compound  space group  case  experimental value  theory  remark  result
ordered InSe$_{0.5}$S$_{0.5}$  P$\bar{3}$m1, #164  ordered P3m1 structure with 0% unlike-atom pairs  -  MACE-MPA-0+D3(BJ) (machine-learned potential)  -  E$_{rel}$ (reference: P$\bar{6}$m2 ordering, 33% unlike pairs) 1.920 meV/atom
2H-SnS2  P-3m1  +0.5% biaxial strain in the (0001) plane  unstrained SnS2 (P-3m1): smallest direct gap 2.88 eV (optical measurement)  HSE06@PBE  -  theoretical minimum direct band gap 2.402 eV
L12 FeNi$_3$  Pm$\bar{3}$m, #221  -  a = 3.552 Å (ordered Cu3Au type)  PBE  -  unit-cell parameter a 3.541 Å; density ρ 8.671 g/cm3; mean nearest-neighbor separation 2.504 Å
ordered Sn$_{0.125}$Ge$_{0.875}$  Amm2, #38  -  -  GFN1-xTB (tight binding)  -  min. optical phonon freq. at Γ (imag. as negative) 34.99 cm-1
AlBiO$_3$  R3m, #160  2.5 GPa  -  PET-OMAD-S (machine-learned potential)  -  volume per atom 10.9 A^3/atom
CuMgPCl  P4/mmm, #123  -  -  PBE  -  E$_f$ -0.38 eV atom⁻¹
GaB$_2$N$_2$P  Amm2, #38  -  -  PBE0  -  theoretical E$_g$ 2.27 eV
ordered In$_{0.5}$Sc$_{0.5}$N  P3m1, #156  6 GPa  -  PBEsol  without LO-TO splitting  highest-frequency Γ mode without LO–TO splitting 577 cm-1
Ni$_2$Pt  Immm, #71  -  -  rSCAN  -  net magnetization 0.67 μ_B/atom
ZrSi$_5$C$_6$  P3m1, #156  -  -  GFN1-xTB (tight binding)  -  effective mass of electrons 5.68 m_e
rhombohedral lanthanum aluminate  -  under uniaxial strain of +2% in the [0001] direction  -  vdW-DF  -  total energy per atom referenced to zero strain 4.691 meV/atom; uniaxial tensile stress (negative in compression) 6.470 GPa
Ga$_2$Se$_2$Te  -  two-dimensional crystal  -  HSE06  doubtful: this k-mesh is coarse for a metal  electron work function 5.01 eV
InCl  Cmcm  -  -  MACE-MPA-0 (machine-learned potential)  without LO-TO splitting  highest-frequency Γ mode without LO–TO splitting 113 cm-1
NaZrS2  R3m  -  -  PET-OMat-S (machine-learned potential)  -  Hill shear modulus 30.11 GPa; Young's modulus (Voigt–Reuss–Hill average) 77.02 GPa; C11 112.4 GPa; C12 37.19 GPa; C13 30.17 GPa; C33 104.3 GPa
Pt2NiAg2Cu7  Pmmm  -  -  PW91  doubtful: the average over energy may be far from the value at the Fermi level itself, and can even change the other way  DOS within ~0.4 eV of E$_F$ 0.467 states/eV per atom
PbB$_2$SiO$_6$  R$\bar{3}$, #148  -  -  PBEsol  -  effective mass of electrons 1.25 m_e
sodium bismuth sulfide  Fdd2, #43  -  -  MACE-MPA-0 (machine-learned potential)  -  volume per atom 24.5 A^3/atom
TiW$_3$Se$_5$Te$_3$  P3m1, #156  -  -  rev-vdW-DF2  -  volume per atom 22.6 A^3/atom
Al$_6$WTa  P4/mmm, #123  -  -  EAM (force field)  -  volume per atom 16.8 A^3/atom
Cd3Zn2Se5  R3m  +0.5% biaxial strain in the (11-20) plane  -  SevenNet-0 (machine-learned potential)  -  total energy per atom referenced to zero strain 0.327 meV/atom; average in-plane normal stress (+ tensile, − compressive) 0.380 GPa
Ge$_2$SiN$_4$  Cc, #9  under biaxial strain of -2.4% in the (001) plane  -  HSE06@PBE  -  theoretical minimum direct band gap 4.490 eV
Al$_4$Cd$_{15}$Fe  R3, #146  -  -  PBE  -  unit-cell parameter a 10.98 Å; c-axis lattice parameter 12.21 Å
Ti$_2$ZrN$_3$  I4/mmm, #139  under biaxial strain of -1% in the (001) plane  -  PET-MAD-S 1.6 (machine-learned potential)  -  min. optical phonon freq. at Γ (imag. as negative) 161.2 cm-1
Sn$_2$CuAuNi$_4$  Amm2, #38  under uniaxial strain of -1% in the [100] direction  -  PBE  -  DOS within ~0.2 eV of E$_F$ 0.574 states/eV per atom